Simulation summary

Compound & Space group & System & measured & Theory & Calculated energy gap [eV] \\
\hline
Ti$_3$Te$_2$ & I4/mmm, #139 & - & - & HSEsol & 0.0 \\
CaC4S4 & I41/amd & - & - & RS-DDH & 2.8 \\
ordered Mg$_{0.5}$Cd$_{0.5}$O & Pmmn, #59 & - & - & HSE06 & 2.5 \\
Ta2V2CN & P3m1 & - & - & PBEsol+DMFT & 0.0 \\
In2Al3N5 & R-3m & +1% uniaxial strain along [11-20] & - & HSE06 & 3.5 \\
Ga2TeSe & P-6m2 & -1.2% uniaxial strain along [11-20] & GaTe0.5Se0.5 (alloy, monoclinic, C2/m): band gap 1.8 eV (nanostructure, photoluminescence) & DD-r2SCANH+SOC & 1.2 \\
LiK$_2$Rb$_2$F$_5$ & C2/m, #12 & - & - & r²SCAN & 6.5 \\
ordered Mg$_{0.75}$Zn$_{0.25}$O & P3m1, #156 & +1% uniaxial strain along [0001] & - & HSE06 & 3.7 \\